orthorhombic PdNiV₄ (space group No. 65), -3% biaxial strain in the (001) plane
functional: DFT-PBEsol
lowest ω_opt(Γ) (< 0 if imaginary): 125.2 cm-1

rhombohedral Zn₂Pb₂CdSe₅ (space group No. 160)
functional: r2SCAN+SOC
remark: doubtful: it includes the strain energy of another functional's geometry
enthalpy of formation: -0.6 eV/atom

In5AsSb4 (space group I-4m2)
functional: PET-MAD-S 1.6 (machine-learned potential)
remark: without LO-TO splitting
maximum zone-center phonon frequency (no LO-TO splitting): 200 cm-1

tetragonal ordered Ba₀.₅Sr₀.₅Cu (space group No. 123), on the lattice of BaSrZn2
functional: rSCAN
calculated bandgap: 0.0 eV

SrCaAuP (space group F-43m)
functional: DFT-r2SCAN
average volume per atom: 25 Å3/atom

white tin (tin)
functional: r2SCAN-L
mean density of states in a window of roughly ±0.2 eV centred on EF: 0.471 states/eV per atom
average vF: 12.46 10⁵ m/s

thortveitite (scandium disilicate), at 3 GPa
functional: DFT-HSE06
calculated bandgap: 6.5 eV

orthorhombic Fe₂Mn₂YLaP₄ (space group No. 21)
functional: SCAN
remark: doubtful: it includes the strain energy of another functional's geometry
enthalpy of formation: -0.9 eV/atom

orthorhombic PdNi₂S₄ (space group No. 65), at 3 GPa
functional: DFT-HSE06
calculated bandgap: 0.0 eV

pyrochlore yttrium hafnate (space group No. 227)
functional: SCAN+rVV10
enthalpy of formation: -4.0 eV/atom

orthorhombic MoW₂Si (space group No. 40)
functional: r2SCAN+SOC
enthalpy of formation: -0.1 eV/atom

BaAg2Zn (space group R-3m)
functional: MACE-MPA-0 (machine-learned potential)
enthalpy of formation: -0.2 eV/atom

tetragonal ordered Mg₀.₇₅Cd₀.₂₅O (space group No. 129)
functional: DFT-PBEsol
lowest ω_opt(Γ) (< 0 if imaginary): 67.39 cm-1

monoclinic MgGeP₂O₈ (space group No. 12)
functional: DFT-PBEsol
lowest ω_opt(Γ) (< 0 if imaginary): 146.5 cm-1
average high-frequency dielectric constant: 3.119
average lattice thermal conductivity at 300 K: 8.775 W/m·K
average lattice thermal conductivity of the isotopically pure crystal at 300 K: 8.883 W/m·K
direction-averaged n(0): 1.766

tetragonal ordered Hf₀.₅Zr₀.₅Cu (space group No. 99)
functional: DFT-PBEsol
average volume per atom: 17 Å3/atom

orthorhombic ordered K₀.₅Li₀.₅CuBr₂ (space group No. 23)
functional: PET-OMat-S (machine-learned potential)
remark: without LO-TO splitting
maximum zone-center phonon frequency (no LO-TO splitting): 296 cm-1

GdSiO (space group C2/m)
functional: SCAN+rVV10
largest single-site spin moment (m_max): 6.830 μ_B

tetragonal AlMoTi₂ (space group No. 123)
functional: DFT-PBEsol
bulk resistivity at room temperature: 26 μΩ-cm

rhombohedral Ga₂Cd₂O₅ (space group No. 160)
functional: LAK
calculated minimum direct band gap: 0.566 eV

high-pressure delta-vanadium(V) oxide
functional: HLE16
calculated bandgap: 1.2 eV
experiment: V2O5 (orthorhombic layered (Pmmn)): optical gap 2.3 eV (single crystal, 300 K, transmission EELS)

ZrSe2 (space group R-3m), at 4 GPa
functional: r2SCAN+D3(BJ)
volumetric strain: -8.879 %

BiPO2F6 (space group P-1), on the lattice of SbPO2F6
functional: rVV10
remark: without LO-TO splitting
maximum zone-center phonon frequency (no LO-TO splitting): 1115 cm-1

tetragonal AlGa₂MgLa (space group No. 119)
functional: DFT-r2SCAN
bulk resistivity at room temperature: 41 μΩ-cm

Al3GaPSb3 (space group Amm2)
functional: DFT-r2SCAN
average volume per atom: 27 Å3/atom